Calculated properties

Measurements on BaSnO3 (Pm-3m) find a volume of 13.87 Å³/atom (diffraction). Calculations on cubic BaSnO3 with WC yield an atomic volume of 14.4 A^3/atom.
With TPSS, we obtain for the neutral Va(O) defect in cubic WO3 (tungsten-rich, 32 atoms/cell) (remark: doubtful: it includes the strain energy of another functional's geometry) a ΔE_f of 0.53 eV.
Calculations on TiMoS2Te2 (P3m1) with r²SCAN+D3(BJ) yield a density of states within about 0.4 eV of the Fermi energy of 0.350 states/eV per atom.
With PW91, we obtain for the CdHgZnSe3 (11-20) surface (P3m1) (t_film = 10.5 Å) an ionisation energy of 5.56 eV.
With rev-vdW-DF2, we obtain for the neutral Mo(Se) defect (site 2 of 3) in NbMoSe3Te (P3m1) (biaxially strained by +0.8% in the (0001) plane (ordered-cell indices), supercell of 24 atoms) a density of states within about 0.4 eV of the Fermi energy of 0.304 states/eV per atom.
Calculations on Co3S4 (Fd-3m) with r²SCAN yield a theoretical energy band gap of 0.00 eV.
In experiments on bulk TlInS2 (C2/c), the band gap is 2.2 eV (indirect). Calculations on the (100) surface of TlSe-type TlInS2 (I4/mcm) (3.9 Å film) with HSE06@PBE yield a theoretical energy band gap of 2.13 eV.
Measurements on unstrained WS2 (hexagonal, P63/mmc) find a = 3.155, c = 12.35 Å. Calculations on tungstenite (WS2) (P63/mmc) (ε_biaxial = +3%, strain plane (0001)) with PBE+D3(BJ) yield a lattice constant a of 3.248 Å and a cell length c of 12.02 Å.
With mBJ, we obtain for a neutral Ge-on-Si antisite (next to 1 Ge and 3 Si) in Sn3Ge4Si3 (Cm) (30-atom cell) a theoretical energy separation between the highest filled and lowest empty states of 0.000 eV.
With LDA, we obtain for the RuAg2 (111) surface (Fm-3m) (t_film = 10.8 Å) a magnetic moment per atom of 0.62 μB per atom.
Calculations on VSe (P63/mmc) with PBE yield a magnetic moment per atom of 1.04 μB per atom.
With SCAN, we obtain for the (110) surface of rock-salt YN (Fm-3m) (10.3 Å film) an ionisation energy of 2.97 eV.